C14H16N14Zn (C2/m): theory against experiment

Volume: calculated: r2SCAN+rVV10 10.47 Å³/atom | experiment: 10.85 Å³/atom (293 K, diffraction)